crystal, symmetry, system, experimental value, theory, remark, result
Cd4HgSe2Te3, Imm2, -, -, r²SCAN, -, volume per atom 32.7 Å³ per atom
Rh2Sn, Pnma, uniaxially strained by +2% along [010], unstrained Rh2Sn (Pnma): volume 15.94 Å³/atom (diffraction), r²SCAN, -, volume per atom 15.8 Å³ per atom
SnGe3Se4, Cm, -, -, r²SCAN+rVV10, doubtful: the gap is so narrow that the bands may be crossed or inverted, computed energy gap 0.05 eV
MgCdHg4O6, P3m1, -, -, GGA-PBEsol, -, enthalpy of formation -0.74 eV/atom
Ba2TiSnO6, P4/mmm, +1% uniaxial strain along [001], -, PET-MAD-S 1.6 (machine-learned potential), -, volume per atom 13.5 Å³ per atom
alpha-VSO5, P4/n, no spin, -, BLYP, doubtful: it includes the strain energy of another functional's geometry, ΔE with respect to the FM-initialized state 389.8 meV per V atom
Ti4NbN5, I4/mmm, cell parameters taken from Hf4NbN5, -, GGA-PBEsol, -, average distance from each atom to its closest neighbor 2.197 Å; mean distance d_avg of the 6 nearest atoms from the Ti site 2.233 Å
MoVC2, Pmma, "+1.5% biaxial strain parallel to (010), zero out-of-plane strain", -, vdW-DF-cx, -, computed energy gap 0.00 eV
Hf2TaTiO8, Pm, -, -, GGA-PBEsol, -, mean distance d_avg of the 7 nearest atoms from the Ta site 2.070 Å
AlGaCO, R3m, under an applied pressure of 10 GPa, -, r²SCAN, without LO-TO splitting, highest Γ-point phonon frequency 764 1/cm
CdZnSnO4, Pmma, -, -, GGA-PBE, -, average electron effective mass 0.14 m_e
MgMnSe2, Cm, (001)-plane biaxial strain: +1.5%, -, GGA-PBE, -, unit-cell parameter a 15.72 Å; length of lattice vector b 4.297 Å; cell parameter along the c axis 9.817 Å; mass density 3.693 g cm⁻³; average distance from each atom to its closest neighbor 2.570 Å; shortest Se–X distance (X in the first shell) 2.546 Å
Li2Sn, Fm-3m, -, -, r²SCAN, -, mass density 3.171 g cm⁻³; average distance from each atom to its closest neighbor 2.825 Å; unit-cell parameter a 6.524 Å; mean distance d_avg of the 4 nearest atoms from the Li site 2.825 Å
TaNbV2O10, P4, "uniaxial strain ∥ [001]: +2.4%, transverse dimensions constant", -, GGA-PBE, -, computed energy gap 1.70 eV
TiCo, Pm-3m, (001)-plane biaxial strain: +0.75%, -, r²SCAN, without LO-TO splitting, highest Γ-point phonon frequency 241 1/cm
GeSi15, Amm2, (010)-plane biaxial strain: +1%, -, CHGNet 0.3.0 (machine-learned potential), -, volume per atom 20.9 Å³ per atom
SnSi2, P-3m1, -, -, DFT-LDA, -, DOS within ~0.2 eV of E_F 0.227 states/eV per atom
SrMgNb2O6, P4/mmm, -, -, MACE-MPA-0 (machine-learned potential), -, lowest zone-centre optic mode frequency (negative when imaginary) -195.4 1/cm
PbSi6C, P1, -, -, PET-OMat-S (machine-learned potential), -, Voigt–Reuss–Hill shear modulus 46.56 GPa; Hill-averaged Young's modulus 118.3 GPa; isotropic Poisson ratio (VRH) 0.271; longitudinal wave velocity of the polycrystalline aggregate 5.929 km s⁻¹; aggregate shear-wave velocity V_S 3.325 km s⁻¹; Debye temperature from elastic constants 412.1 K
TiSi4C5, Imm2, -, -, r²SCAN, doubtful, hole effective mass (harmonic mean over directions) 0.867 m_e
L12 Fe3Ga, -, uniaxially strained by +1.5% along [001], unstrained Fe3Ga (Pm-3m): volume 12.67 Å³/atom (diffraction), PET-OMat-S (machine-learned potential), -, volume per atom 12.2 Å³ per atom
VNbMo2, P2/m, cell parameters taken from TaNbMo2, -, GGA-PBEsol, -, average distance from each atom to its closest neighbor 2.733 Å; mean distance d_avg of the 8 nearest atoms from the V site 2.760 Å
cubic Laves phase SrRh2, -, -, -, GGA-PBEsol, -, enthalpy of formation -0.20 eV/atom
InGaAlN3, Imm2, -, -, revTPSS, doubtful, average electron effective mass 0.27 m_e